Simulation summary

With strained cells' stresses (r²SCAN+rVV10), we obtain for Cu2SiTe3 (Cmc21) (temperature: 600, bands: hse06, carriers: holes, doping: 19) a longitudinal modulus used as AMSET input of 99 GPa.
With r²SCAN+rVV10, we obtain for MoSeS (P-3m1) a calculated density of 5.92 g cm⁻³, an energy above the lowest-energy combination of other phases of 13 meV per atom and a cohesive energy (E_coh) of 4.77 eV atom⁻¹.
Calculations on Pa₂BeB₁₀ (Cmmm, no. 65) with r²SCAN yield an ω_max(Γ) without LO-TO splitting of 1290 cm^-1, a wavenumber of the softest optical phonon of 104 cm^-1 and a phonon ω_rms of 647 cm^-1.
Calculations on strontium orthostannate (P4₂/ncm, no. 138) with HSE yield a calculated band gap Eg of 4.6 eV. In the lab, Sr2SnO4 (Cmce) shows an optical gap of 4.6 eV (roughly, at an unstated temperature, by optical absorption).
With r²SCAN, we obtain for the (10-13) surface of θ-Ni2Si (P63/mmc) (no spin) a surface energy σ of 2.0 J m-2.
Calculations on cesium monoantimonide (P2₁2₁2₁, no. 19) (temperature: 300) with Boltzmann equation in PET-MAD, on a structure that the potential relaxed and DFT didn't yield a relative coherence contribution to the lattice thermal conductivity at 300 K (BTE, machine-learned potential) of 28.00 %, a proportion of heat-carrying phonon scattering due to 4-phonon interactions at 300 K (Peierls-Boltzmann equation, machine-learning force field) of 15.0 %, a Λ50 at 300 K (phonon BTE, MLIP) of 5.8 nm, a κL along a at 300 K (MLIP, BTE) of 0.17 W/(m K), a κ_lat along the b axis at 300 K from the phonon Boltzmann equation with a machine-learned potential of 0.37 W/(m K) and a c-axis κ_lat at 300 K from Boltzmann transport with a machine-learned force field of 0.22 W/(m K).
With r²SCAN+rVV10, we obtain for K₂Cu₃S₂F (R-3m, no. 166) a calculated band gap Eg of 1.5 eV.
Calculations on Mg4VO5 (P63/mmc) with r²SCAN+U yield an atomic volume of 9 Å³ per atom.
Calculations on Ba₃Pd₂Cu₂ (R-3m, no. 166) with phonons alone in PBEsol, at 300 K yield an electron MFP at 300 K of 10.9 nm.
With r²SCAN, we obtain for KBaBiHgO₆ (I-4m2, no. 119) a calculated density of 7.34 g cm⁻³ and a cohesive energy (E_coh) of 3.47 eV atom⁻¹.
With r²SCAN, we obtain for Sr₇LaPt₂ (C2/m, no. 12) a calculated density of 4.12 g cm⁻³ and a cohesive energy (E_coh) of 3.27 eV atom⁻¹.
Calculations on PrRe₄B₄ (P4₂/n, no. 86) with r²SCAN, with independent particles yield a thin-film extinction coefficient (k) at λ = 193 nm of 2.24, a film refractive index at 193 nm of 2.06 and a thickness giving an optical density (OD) of 3 at a wavelength of 193 nm of 47 nm.